DFT (PBEsol) gives BaSrZr2O6 (Pmm2) (-1.5% biaxial strain in the (001) plane) a CBM effective mass of 0.64 m_0.
PBE0@PBE predicts that Sr2HfSnO6 (P4/mmm) (at 5 GPa) has a computed Eg^dir of 5.830 eV.
DFT (PBEsol) gives ilmenite CdSnO3 (R-3) (biaxially strained by +1% in the (10-10) plane) a computed energy gap of 0.99 eV. In the lab, unstrained CdSnO3 (ilmenite, R-3) shows a band gap of 3.07 eV.
PET-MAD-S 1.6 (machine-learned potential) predicts that Al3Ga2P4As (R3m) (remark: without LO-TO splitting) has a highest-frequency Γ mode without LO–TO splitting of 465 cm^-1.
DFT-LDA gives Mg7CuO8 (P2/m) a net magnetic moment μ of 0.06 μB/atom.
r2SCAN meta-GGA predicts that Cs4BaBr6 (R-3c) (+2.4% uniaxial strain along [11-20]) (remark: doubtful) has a hole conductivity effective mass (directional harmonic mean) of 2.301 m_0.
DFT (PBEsol) predicts that CoCu (P-6m2) has an atomic volume of 11.0 A^3/atom.
DFT (PBEsol) gives KBiTi2O6 (I-42m) (remark: doubtful) a CBM effective mass of 1.14 m_0.
DFT (PBE) predicts that ZnLa4HgSe8 (I-4) (biaxially strained by -2% in the (001) plane) has a unit cell dimension a of 9.792 Å, a unit-cell edge length c of 9.279 Å, a mass per unit volume of 5.425 g/cm3, a mean nearest-neighbour distance of 2.722 Å, a minimum first-shell distance around Hg of 2.730 Å and a longest Hg bond length in the first coordination shell of 2.730 Å.
DFT-LDA predicts that zinc-blende Si0.5Sn0.5 has a ΔHf of 0.14 eV per atom.
DFT (PBE) gives Cu3Fe2Ni5 (P4/mmm) (remark: doubtful) a unit-cell edge length c of 13.32 Å.
r2SCAN meta-GGA predicts that Ta2NbN3 (P6_3/mmc) has a density of states N(E) averaged over approximately EF ± 0.4 eV of 0.251 states/eV per atom.
PET-OMat-S (machine-learned potential) gives NbMoPt6 (P-6m2) (-2% uniaxial deformation along [0001]) an atomic volume of 15.6 A^3/atom.
DFT (PBEsol) gives MgCoO2 (P3m1) (remark: not the ground state) a largest local spin magnetic moment μ_spin of 2.505 μB.
DFT (PBEsol) predicts that trigonal Te (P3_121) (remark: doubtful) has an elastic stiffness coefficient c44 of 46.79 GPa, a Poisson's ratio (Voigt–Reuss–Hill average) of 0.234, a vL (polycrystal) of 3.228 km/s, a shear sound speed (polycrystalline) of 1.903 km/s and a Debye temperature ΘD from the average sound velocity of 198.3 K. When it is measured, the C44 is 32.7 GPa (single crystal), the Poisson's ratio is 0.33 (hexagonal), the longitudinal speed of sound is 2610 m/s (hexagonal, 293 K), the transverse speed of sound is 1.41 km/s (polycrystal, 98% dense, ultrasonic pulse-echo) and the Debye temperature is 153 K (low-temperature value).
PET-OMat-S (machine-learned potential) gives MgIn (P4/mmm) (+2% biaxial strain in the (110) plane) (remark: doubtful: it relaxed to a cell whose proportions differ from the given one's by over 8%) a softest optical mode frequency at q = 0 (negative if unstable) of 115.0 cm^-1.
GLLB-SC gives WSeTe (P-6m2) a computed energy gap of 0.96 eV.
MACE-MPA-0 (machine-learned potential) gives In3N2P (Cm) an atomic volume of 19.0 A^3/atom.
SevenNet-0 (machine-learned potential) predicts that ordered Sc0.5In0.5N (C2/m) (+0.75% [001]/[010] shear strain) has an elastic strain energy of 0.189 meV per atom and a shear stress of 0.657 GPa.
DFT-LDA gives Cu7AuIn4 (P2/m) (using the Ni7AuIn4 cell parameters) a density of states N(E) averaged over approximately EF ± 0.4 eV of 0.219 states/eV per atom.
CHGNet 0.3.0 (machine-learned potential) predicts that ordered In0.75Ga0.25Se (I-42m) has an atomic volume of 28.0 A^3/atom.
DFT (PBE) predicts that Cs-I has a density of states N(E) averaged over approximately EF ± 0.2 eV of 1.270 states/eV per atom and a Fermi velocity averaged over the Fermi surface of 5.495 10⁵ m/s.
PET-MAD-S 1.6 (machine-learned potential) predicts that AuAlPt2F12 (P-1) has a softest optical mode frequency at q = 0 (negative if unstable) of 37.55 cm^-1.
r2SCAN meta-GGA gives antiperovskite Ca3SnO (Pm-3m) a Hill shear modulus of 51.38 GPa, a VRH Young's modulus of 120.1 GPa, an elastic stiffness coefficient c11 of 120.6 GPa, an elastic stiffness coefficient c12 of 30.36 GPa and an elastic stiffness coefficient c44 of 56.05 GPa.